Compound & Space group & System & Functional & Result & observed \\
\hline
rhombohedral Li1 O1 Tl1 & R$\bar{3}$m & - & MACE-MPA-0+D3(BJ) (machine-learned potential) & VRH shear modulus G 14.96 GPa; modulus of elasticity (Hill average) 39.08 GPa; elastic stiffness coefficient c$_{11}$ 90.60 GPa; elastic stiffness coefficient c$_{12}$ 33.17 GPa; elastic stiffness coefficient c$_{13}$ 15.62 GPa; elastic stiffness coefficient c$_{33}$ 34.40 GPa & - \\
orthorhombic Bi1 Li1 O6 Ti2 & Pmm2 & - & PBEsol & VRH shear modulus G 33.08 GPa; modulus of elasticity (Hill average) 84.13 GPa; Poisson's ratio (Voigt–Reuss–Hill average) 0.272; polycrystalline longitudinal sound velocity 4.496 km s⁻¹; S-wave velocity of the polycrystalline material 2.517 km s⁻¹ & - \\
monoclinic Bi1 La1 Na2 Se4 & P2/m & - & PET-OMat-S (machine-learned potential) & VRH shear modulus G 19.56 GPa; modulus of elasticity (Hill average) 49.16 GPa; max. Γ phonon freq. (computed cell) 172.0 1/cm; Poisson's ratio (Voigt–Reuss–Hill average) 0.257; polycrystalline longitudinal sound velocity 3.390 km s⁻¹; S-wave velocity of the polycrystalline material 1.940 km s⁻¹ & - \\
orthorhombic Au1 La2 Pt1 Zn4 & Amm2 & - & SevenNet-l3i5 (machine-learned potential) & VRH shear modulus G 17.94 GPa; modulus of elasticity (Hill average) 49.86 GPa; Poisson's ratio (Voigt–Reuss–Hill average) 0.390; polycrystalline longitudinal sound velocity 3.251 km s⁻¹; S-wave velocity of the polycrystalline material 1.381 km s⁻¹; Debye temperature from elastic wave velocities 169.7 K & - \\
monoclinic Ir1 P2 Rh1 S2 & P2$_1$ & - & MACE-MPA-0 (machine-learned potential) & VRH shear modulus G 103.1 GPa; modulus of elasticity (Hill average) 257.9 GPa; max. Γ phonon freq. (computed cell) 410.7 1/cm; enthalpy of mixing ΔH$_{mix}$ from the P213 end members IrPS and RhPS 1.125 meV/atom; Poisson's ratio (Voigt–Reuss–Hill average) 0.250; polycrystalline longitudinal sound velocity 6.453 km s⁻¹ & - \\
triclinic Cd1 N12 Zn1 & P1 & - & PET-MAD-S 1.6 (machine-learned potential) & VRH shear modulus G 7.39 GPa; modulus of elasticity (Hill average) 19.35 GPa; max. Γ phonon freq. (computed cell) 2195 1/cm; Poisson's ratio (Voigt–Reuss–Hill average) 0.308; polycrystalline longitudinal sound velocity 3.148 km s⁻¹; S-wave velocity of the polycrystalline material 1.657 km s⁻¹ & - \\
Sr6AsN & C2/m & - & PET-MAD-S 1.6 (machine-learned potential) & VRH shear modulus G 12.10 GPa; modulus of elasticity (Hill average) 30.23 GPa; Poisson's ratio (Voigt–Reuss–Hill average) 0.249; polycrystalline longitudinal sound velocity 3.360 km s⁻¹; S-wave velocity of the polycrystalline material 1.943 km s⁻¹; Debye temperature from elastic wave velocities 188.1 K & - \\
trigonal Al6 P5 Sb1 & P3m1 & - & GFN1-xTB (tight binding) & VRH shear modulus G 20.83 GPa; modulus of elasticity (Hill average) 56.88 GPa; elastic stiffness coefficient c$_{11}$ 100.8 GPa; elastic stiffness coefficient c$_{12}$ 70.21 GPa; elastic stiffness coefficient c$_{13}$ 37.70 GPa; elastic stiffness coefficient c$_{33}$ 142.9 GPa & - \\
orthorhombic FeS$_2$ & - & - & PET-OMAD-S (machine-learned potential) & VRH shear modulus G 126.6 GPa; modulus of elasticity (Hill average) 301.7 GPa; Poisson's ratio (Voigt–Reuss–Hill average) 0.192; polycrystalline longitudinal sound velocity 8.060 km s⁻¹; S-wave velocity of the polycrystalline material 4.977 km s⁻¹; Debye temperature from elastic wave velocities 695.2 K & FeS2 (Pa-3): transverse speed of sound = 5.01 km/s (from the shear modulus and density); FeS2 (cubic, Pa-3): Debye temperature = 630 K (calorimetric); FeS2 (pyrite, Pa-3): shear modulus = 125.7 GPa (298 K, Voigt-Reuss-Hill average), Young's modulus = 286.8 GPa (298 K, average value), Poisson's ratio = 0.15, longitudinal speed of sound = 8.1 km/s (isotropic polycrystalline average) \\
tetragonal Ni1 Pd1 Si2 Zr1 & I$\bar{4}$m2 & - & SevenNet-0 (machine-learned potential) & VRH shear modulus G 44.58 GPa; modulus of elasticity (Hill average) 123.4 GPa; elastic stiffness coefficient c$_{11}$ 204.3 GPa; elastic stiffness coefficient c$_{12}$ 155.3 GPa; elastic stiffness coefficient c$_{13}$ 157.7 GPa; elastic stiffness coefficient c$_{33}$ 257.8 GPa & - \\
orthorhombic As1 Ca1 P3 Pd2 & Imm2 & - & PBEsol & VRH shear modulus G 20.44 GPa; modulus of elasticity (Hill average) 57.37 GPa; max. Γ phonon freq. (computed cell) 508.5 1/cm; Poisson's ratio (Voigt–Reuss–Hill average) 0.403; polycrystalline longitudinal sound velocity 4.959 km s⁻¹; S-wave velocity of the polycrystalline material 1.997 km s⁻¹ & - \\
trigonal Al1 As2 In2 P1 & P3m1 & - & PET-MAD-S 1.6 (machine-learned potential) & VRH shear modulus G 30.95 GPa; modulus of elasticity (Hill average) 79.88 GPa; elastic stiffness coefficient c$_{11}$ 110.6 GPa; elastic stiffness coefficient c$_{12}$ 43.63 GPa; elastic stiffness coefficient c$_{13}$ 35.30 GPa; elastic stiffness coefficient c$_{33}$ 122.1 GPa & - \\
orthorhombic Al1 As1 Ga3 Sb3 & Pmm2 & - & PET-OMAD-S (machine-learned potential) & VRH shear modulus G 29.07 GPa; modulus of elasticity (Hill average) 73.51 GPa; Poisson's ratio (Voigt–Reuss–Hill average) 0.265; empirically estimated Vickers hardness 4.389 GPa; polycrystalline longitudinal sound velocity 4.182 km s⁻¹; S-wave velocity of the polycrystalline material 2.366 km s⁻¹ & - \\
Ba3InN3 & P63/m & - & PBEsol & VRH shear modulus G 27.61 GPa; modulus of elasticity (Hill average) 70.98 GPa; elastic stiffness coefficient c$_{11}$ 94.07 GPa; elastic stiffness coefficient c$_{12}$ 33.70 GPa; elastic stiffness coefficient c$_{13}$ 36.71 GPa & - \\
monoclinic Cl1 Cs1 O2 Rb1 & Cm & - & SevenNet-0 (machine-learned potential) & VRH shear modulus G 8.10 GPa; modulus of elasticity (Hill average) 20.57 GPa; Poisson's ratio (Voigt–Reuss–Hill average) 0.269; polycrystalline longitudinal sound velocity 2.901 km s⁻¹; S-wave velocity of the polycrystalline material 1.630 km s⁻¹; Debye temperature from elastic wave velocities 171.7 K & - \\
cubic Cs1 N2 P1 & Fd$\bar{3}$m & - & PBEsol & VRH shear modulus G 127.6 GPa; modulus of elasticity (Hill average) 307.5 GPa; elastic stiffness coefficient c$_{11}$ 280.9 GPa; elastic stiffness coefficient c$_{12}$ 120.5 GPa; elastic stiffness coefficient c$_{44}$ 174.1 GPa & - \\
hexagonal Cl3 P1 & P6$_3$ & - & PBEsol+D3(BJ) & VRH shear modulus G 4.57 GPa; modulus of elasticity (Hill average) 11.81 GPa; elastic stiffness coefficient c$_{11}$ 15.29 GPa; elastic stiffness coefficient c$_{12}$ 5.33 GPa; elastic stiffness coefficient c$_{13}$ 8.31 GPa & - \\
Ga2S2Te & I41md & - & PET-OMAD-S (machine-learned potential) & VRH shear modulus G 20.03 GPa; modulus of elasticity (Hill average) 48.57 GPa; elastic stiffness coefficient c$_{11}$ 66.70 GPa; elastic stiffness coefficient c$_{12}$ 4.13 GPa; elastic stiffness coefficient c$_{13}$ 16.29 GPa; elastic stiffness coefficient c$_{33}$ 47.05 GPa & - \\
MnPdNi10 & C2/m & - & MACE-MPA-0 (machine-learned potential) & VRH shear modulus G 89.10 GPa; modulus of elasticity (Hill average) 232.1 GPa; Poisson's ratio (Voigt–Reuss–Hill average) 0.302; polycrystalline longitudinal sound velocity 5.912 km s⁻¹; S-wave velocity of the polycrystalline material 3.147 km s⁻¹; Debye temperature from elastic wave velocities 463.6 K & - \\
tetragonal Ga3 La2 Y1 & P4/mmm & - & MACE-MPA-0 (machine-learned potential) & VRH shear modulus G 24.92 GPa; modulus of elasticity (Hill average) 65.34 GPa; elastic stiffness coefficient c$_{11}$ 74.44 GPa; elastic stiffness coefficient c$_{12}$ 45.54 GPa; elastic stiffness coefficient c$_{13}$ 49.93 GPa; elastic stiffness coefficient c$_{33}$ 80.96 GPa & - \\
CaAg3Ga2 & P6/mmm & - & PET-OMat-S (machine-learned potential) & VRH shear modulus G 26.71 GPa; modulus of elasticity (Hill average) 70.69 GPa; elastic stiffness coefficient c$_{11}$ 102.2 GPa; elastic stiffness coefficient c$_{12}$ 54.07 GPa; elastic stiffness coefficient c$_{13}$ 40.82 GPa; elastic stiffness coefficient c$_{33}$ 125.2 GPa & - \\
MnNiIrPt & Pmmm & - & PET-OMat-S (machine-learned potential) & VRH shear modulus G 113.4 GPa; modulus of elasticity (Hill average) 283.8 GPa; Poisson's ratio (Voigt–Reuss–Hill average) 0.252; polycrystalline longitudinal sound velocity 4.699 km s⁻¹; S-wave velocity of the polycrystalline material 2.706 km s⁻¹; Debye temperature from elastic wave velocities 376.4 K & - \\
ZrAuIn & P63mc & - & SevenNet-l3i5 (machine-learned potential) & VRH shear modulus G 22.87 GPa; modulus of elasticity (Hill average) 62.61 GPa; elastic stiffness coefficient c$_{11}$ 150.4 GPa; elastic stiffness coefficient c$_{12}$ 104.5 GPa; elastic stiffness coefficient c$_{13}$ 70.81 GPa; elastic stiffness coefficient c$_{33}$ 64.37 GPa & - \\
trigonal N6 Nb1 Ti2 Zr3 & P$\bar{3}$m1 & - & PET-OMat-S (machine-learned potential) & VRH shear modulus G 129.5 GPa; modulus of elasticity (Hill average) 331.9 GPa; elastic stiffness coefficient c$_{11}$ 407.7 GPa; elastic stiffness coefficient c$_{12}$ 153.3 GPa; elastic stiffness coefficient c$_{13}$ 191.0 GPa; elastic stiffness coefficient c$_{33}$ 393.9 GPa & - \\
K2RhO2F & P-3m1 & - & PBEsol & VRH shear modulus G 55.05 GPa; modulus of elasticity (Hill average) 138.4 GPa; elastic stiffness coefficient c$_{11}$ 193.6 GPa; elastic stiffness coefficient c$_{12}$ 51.99 GPa; elastic stiffness coefficient c$_{13}$ 53.90 GPa & - \\
cubic Ag1 Mg2 Pt1 & Fm$\bar{3}$m & - & PET-OMAD-S (machine-learned potential) & VRH shear modulus G 30.35 GPa; modulus of elasticity (Hill average) 82.13 GPa; elastic stiffness coefficient c$_{11}$ 105.8 GPa; elastic stiffness coefficient c$_{12}$ 86.67 GPa; elastic stiffness coefficient c$_{44}$ 62.35 GPa; Poisson's ratio (Voigt–Reuss–Hill average) 0.353 & - \\
cubic In1 Ir1 Mg1 Ti1 & F$\bar{4}$3m & - & PET-OMAD-S (machine-learned potential) & VRH shear modulus G 34.59 GPa; modulus of elasticity (Hill average) 96.06 GPa; elastic stiffness coefficient c$_{11}$ 159.6 GPa; elastic stiffness coefficient c$_{12}$ 135.8 GPa; elastic stiffness coefficient c$_{44}$ 68.16 GPa; Poisson's ratio (Voigt–Reuss–Hill average) 0.389 & - \\
α-B & R-3m & at 5 GPa & PET-OMAD-S (machine-learned potential) & VRH shear modulus G 218.5 GPa; modulus of elasticity (Hill average) 486.5 GPa; elastic stiffness coefficient c$_{11}$ 477.8 GPa; elastic stiffness coefficient c$_{12}$ 67.83 GPa; elastic stiffness coefficient c$_{13}$ 52.42 GPa; elastic stiffness coefficient c$_{33}$ 592.7 GPa & B (phase not stated) at ambient pressure: shear modulus = 165.3 GPa (fiber), Young's modulus = 420 GPa (fibre or wire) \\
rhombohedral Hg1 S3 Se2 Zn4 & R3m & - & PBEsol & VRH shear modulus G 26.84 GPa; modulus of elasticity (Hill average) 71.08 GPa; elastic stiffness coefficient c$_{11}$ 101.9 GPa; elastic stiffness coefficient c$_{12}$ 49.71 GPa; elastic stiffness coefficient c$_{13}$ 43.36 GPa & - \\
monoclinic As3 Ga3 In1 N1 & Pm & - & PET-OMAD-S (machine-learned potential) & VRH shear modulus G 40.37 GPa; modulus of elasticity (Hill average) 102.7 GPa; max. Γ phonon freq. (computed cell) 542.1 1/cm; enthalpy of mixing ΔH$_{mix}$ from the Pm end members InGa$_3$As$_4$ and InGa$_3$N$_4$ 81.14 meV/atom; Poisson's ratio (Voigt–Reuss–Hill average) 0.272; empirically estimated Vickers hardness 6.097 GPa & - \\
rhombohedral Al5 As3 P2 & R3m & - & MACE-MPA-0 (machine-learned potential) & VRH shear modulus G 37.92 GPa; modulus of elasticity (Hill average) 99.61 GPa; elastic stiffness coefficient c$_{11}$ 148.2 GPa; elastic stiffness coefficient c$_{12}$ 63.53 GPa; elastic stiffness coefficient c$_{13}$ 54.58 GPa; elastic stiffness coefficient c$_{33}$ 158.4 GPa & - \\
trigonal Cu2 In2 Sb1 & P$\bar{3}$m1 & - & MACE-MPA-0 (machine-learned potential) & VRH shear modulus G 9.62 GPa; modulus of elasticity (Hill average) 27.24 GPa; elastic stiffness coefficient c$_{11}$ 66.60 GPa; elastic stiffness coefficient c$_{12}$ 49.07 GPa; elastic stiffness coefficient c$_{13}$ 47.00 GPa; elastic stiffness coefficient c$_{33}$ 66.12 GPa & - \\